PBE0@PBE run on HfZrO4 [Pc], -0.5% uniaxial strain along [100] finished: calculated smallest direct gap = 6.497 eV
optB88-vdW run on In2GaAlAs4 [Pm] finished: average volume per atom = 26.8 A^3/atom
PBEsol run on CoZnO2 [Cm], (001) plane strained biaxially by -3%, remaining dimensions unchanged finished: magnetic moment per atom = 0.75 μB per atom
PBEsol run on TaSbO5 [P2/m] finished: average volume per atom = 13.6 A^3/atom
PBEsol run on TiIrCoNi [Pmmm] finished: magnetic moment per atom = 0.20 μB per atom
PBE run on In2SeS, isolated sheet, -1.5% in-plane biaxial strain (remark: doubtful) finished: IP = 6.33 eV
PET-OMAD-S (machine-learned potential) run on HfZr3O8 [P-4m2], ε_biax = -1.5% in the (001) plane finished: E_strained − E_unstrained = 8.706 meV per atom, average in-plane stress (tensile positive) = -8.629 GPa
PBE run on CsCl-type TiRu finished: unit cell dimension a = 3.080 Å, mass per unit volume = 8.467 g/cc, mean NN distance = 2.667 Å, shortest Ti nearest-neighbour distance = 2.667 Å, d_max from Ti to its first coordination shell = 2.667 Å; vs measured: a = 3.067 Å (B2)
PBEsol run on W4Mo3 [Fmmm], ε_biax = +0.5% in the (001) plane finished: unit cell dimension a = 3.161 Å, unit-cell edge length b = 4.481 Å, c-axis length = 30.95 Å, mass per unit volume = 15.50 g/cc, mean NN distance = 2.716 Å, shortest Mo nearest-neighbour distance = 2.714 Å
SevenNet-l3i5 (machine-learned potential) run on MnVAsBi [P3m1] finished: C44 = 36.43 GPa, Poisson's ratio νH in the Hill approximation = 0.390, polycrystalline longitudinal sound velocity = 3.599 km/s, transverse wave speed cT in a polycrystalline solid = 1.526 km/s, elastic Debye temperature θD = 190.6 K
HSE06 run on In3PAs2 [P3m1], ε_biax = +3% in the (0001) plane (remark: doubtful: the step to a band edge, which was taken from another method's bands, may not hold here) finished: calculated bandgap energy = 0.15 eV; vs measured: unstrained In3PAs2 (alloy, F-43m): band gap 0.7 eV (0 K, transmission edge and photoluminescence)
optB88-vdW run on Pt2SSe3 [P3m1] (remark: doubtful: it includes the strain energy of another functional's geometry) finished: formation energy from the elements = -0.37 eV/atom
PBE run on CsCl-type NiTi finished: average volume per atom = 13.6 A^3/atom; vs measured: NiTi (P21/m): volume 13.68 Å³/atom (diffraction)
PBE run on Mg6ZnS7 [R-3m], ε_[0001] = -1.5%, uniaxial finished: average volume per atom = 17.5 A^3/atom
MACE-MPA-0 (machine-learned potential) run on La2NiVO6 [P4/mmm] finished: average volume per atom = 12.1 A^3/atom
r2SCAN run on hcp Ru [P63/mmc] finished: mass per unit volume = 12.44 g/cc, mean NN distance = 2.644 Å, unit cell dimension a = 2.700 Å, c-axis length = 4.272 Å, ⟨d⟩ from the Ru site to its 12 NNs = 2.672 Å; vs measured: density 12.4 g/cm³ (hexagonal), a = 2.7, c = 4.27 Å